Calculated properties

compound & symmetry & case & theory & remark & result & experiment \\
\hline
Zr4Al2CN & P-3m1 & - & SevenNet-l3i5 (machine-learned potential) & - & volume 17.1 A^3/atom & - \\
α-Si3N4 & P31c & +1% biaxial strain in the (11-20) plane & GFN1-xTB (tight binding) & - & effective mass of electrons 0.91 m_e & Si3N4 (amorphous): electron mass = 0.5 m_e (film, approximate value) \\
FeRhPtAl & Pmmm & - & MACE-MPA-0 (machine-learned potential) & - & volume 14.0 A^3/atom & - \\
Mn2GeO4 & P212121 & - & PBE+U & - & heat of formation -2.11 eV per atom & - \\
VCuI$_{2}$F & P2/m, monoclinic & - & GGA-PBEsol & - & heat of formation -0.77 eV per atom & - \\
Ru$_{5}$Co$_{3}$Ni$_{2}$ & Cmmm, orthorhombic & - & GGA-PBE & - & N(E$_{F}$) 1.227 states/eV per atom; electron spin polarization in an energy window around E$_{F}$ -4.69 %; maximum site-projected spin moment 1.056 μ_B & - \\
SrPbPI & Pmm2, orthorhombic & - & PBE+D3(BJ) & - & volume 43.3 A^3/atom & - \\
SiS2 & P42/nmc & - & PET-MAD-S 1.6+D3(BJ) (machine-learned potential) & - & lowest optical-branch frequency at the BZ center (negative for an imaginary mode) 45.14 cm⁻¹ & - \\
MoReSe4 & P-6m2 & - & vdW-DF-cx & - & DOS within ~0.2 eV of E$_{F}$ 0.616 states/eV per atom; electron spin polarization in an energy window around E$_{F}$ 21.02 %; maximum site-projected spin moment 0.412 μ_B & - \\
vacancy-ordered double perovskite Cs2TeCl6 & Fm-3m & - & HSE & - & theoretical smallest valence-to-conduction band gap at the same k-point 3.744 eV & - \\
NiAg & R$\bar{3}$m, rhombohedral & +0.5% uniaxial deformation along [0001] & GGA-PBEsol & - & mean transverse normal strain -0.128 % & - \\
LaRu$_{2}$Ge$_{2}$ & I4/mmm, tetragonal & - & GGA-PBE & - & density 8.472 g/cm3; ⟨d$_{NN}$⟩ 2.634 angstrom; unit-cell edge length a 4.326 angstrom; lattice constant c 10.19 angstrom; average distance from the Ru site to its 4 nearest neighbors 2.457 angstrom & a = 4.288, c = 10.133 Å (CeAl2Ga2 type) \\
AuScZn$_{2}$ & Fm$\bar{3}$m, cubic & - & GGA-PBEsol & - & volume 15.7 A^3/atom & - \\
Ni$_{3}$Cu$_{2}$Al$_{5}$ & P4/mmm, tetragonal & -3% uniaxial deformation along [110] & GGA-PBE & - & unit-cell edge length a 2.856 angstrom; lattice constant c 15.25 angstrom; density 5.849 g/cm3; ⟨d$_{NN}$⟩ 2.487 angstrom; smallest first-neighbour distance of copper 2.566 angstrom; d$_{max}$ from Cu to its first coordination shell 3.074 angstrom & - \\
Ag2S & Pn-3m & - & WC & - & volume 25.8 A^3/atom & Ag2S (P21/c): volume = 18.90 Å³/atom (diffraction) \\
tetradymite-type Sb$_{2}$SeTe$_{2}$ & - & - & vdW-DF-C09 & without LO-TO splitting & highest-frequency Γ mode without LO–TO splitting 183 cm⁻¹ & highest zone-centre phonon = 168 cm⁻¹ (rhombohedral tetradymite-type, 300 K, polarised micro-Raman) \\
Zr$_{3}$Sn & Fm$\bar{3}$m, cubic & - & GGA-PBE & - & volume 22.4 A^3/atom & Zr3Sn (Pm-3n): volume = 22.31 Å³/atom (diffraction) \\
Mg$_{3}$S$_{2}$Se & P3m1, trigonal & - & HSE & - & theoretical band-gap energy 3.60 eV & - \\
CdCoSe$_{2}$ & Cm, monoclinic & - & GGA-PBEsol & - & heat of formation -0.15 eV per atom & - \\
HfF$_{4}$ & P2/c, monoclinic & - & rev-vdW-DF2 & doubtful; without LO-TO splitting & highest-frequency Γ mode without LO–TO splitting 583 cm⁻¹ & - \\
InAl$_{2}$P$_{3}$ & P3m1, trigonal & - & r²SCAN & - & theoretical smallest valence-to-conduction band gap at the same k-point 2.437 eV & - \\
HgZn5Te6 & Cm & - & r²SCAN & - & unit-cell edge length a 7.576 angstrom; b 13.12 angstrom; lattice constant c 7.577 angstrom; density 6.046 g/cm3; ⟨d$_{NN}$⟩ 2.657 angstrom; conventional unit-cell parameter β 109.5 deg & - \\
CdHgSe$_{2}$ & P$\bar{4}$m2, tetragonal & - & MACE-MPA-0 (machine-learned potential) & - & volume 30.7 A^3/atom & - \\
TlInGeCl3I3 & R3m & -3% biaxial strain in the (0001) plane, other dimensions held & rev-vdW-DF2 & - & theoretical band-gap energy 0.00 eV & - \\
InScN$_{2}$ & P3m1, trigonal & - & GGA-PBEsol & - & elastic tensor component C$_{33}$ 158.1 GPa; elastic tensor component C$_{44}$ 48.33 GPa & - \\
Ge$_{3}$C & P3m1, trigonal & +1.6% (0001) biaxial strain, out-of-plane dimension fixed & GFN1-xTB (tight binding) & - & DOS within ~0.2 eV of E$_{F}$ 0.141 states/eV per atom; strain energy 6.126 meV/atom; avg. in-plane stress (+ = tension) 3.095 GPa & - \\
PbCdSeTe & P3m1, trigonal & - & GLLB-SC & - & theoretical band-gap energy 1.21 eV & - \\
thortveitite-type Mn$_{2}$P$_{2}$O$_{7}$ & - & (100) in-plane biaxial strain of +0.5% & AM05 & - & theoretical band-gap energy 1.78 eV & - \\
FeC$_{2}$N$_{2}$Se$_{2}$ & C2/m, monoclinic & constrained to the FeC$_{2}$N$_{2}$S$_{2}$ lattice & rev-vdW-DF2 & doubtful & ⟨d$_{NN}$⟩ 1.464 angstrom; mean distance between the Se site and its first-shell neighbors 1.848 angstrom & - \\
CdHgZnS$_{3}$ & Imm2, orthorhombic & - & revPBE & - & heat of formation -0.57 eV per atom & - \\
GeSi$_{5}$C$_{6}$ & P3m1, trigonal & -3% uniaxial deformation along [11$\bar{2}$0] & CHGNet 0.3.0 (machine-learned potential) & - & volume 10.7 A^3/atom & - \\
BaCaTi$_{2}$O$_{6}$ & Fm$\bar{3}$m, cubic & constrained to the BaSrTi$_{2}$O$_{6}$ lattice & B3LYP & - & theoretical smallest valence-to-conduction band gap at the same k-point 3.621 eV & - \\